DFT results

Formula  Space group  System  Method  CBM effective mass [mₑ]  observed
cubic CsRbSnCl6  F-43m  -  LDA  0.49  -
tetragonal cadmium(II) chloride  P-4m2  2D sheet, 1-layer slab  r2SCAN+D3(BJ)  0.56  -
monoclinic cadmium thiogallate  C2  -  PBEsol  0.21  CdGa2S4 (I-4): electron mass = 0.21 m_e (single crystal, along c, 10 K, analysis of measured exciton spectra)
rhombohedral Y2AlGaO6  R-3  -  revPBE  1.78  -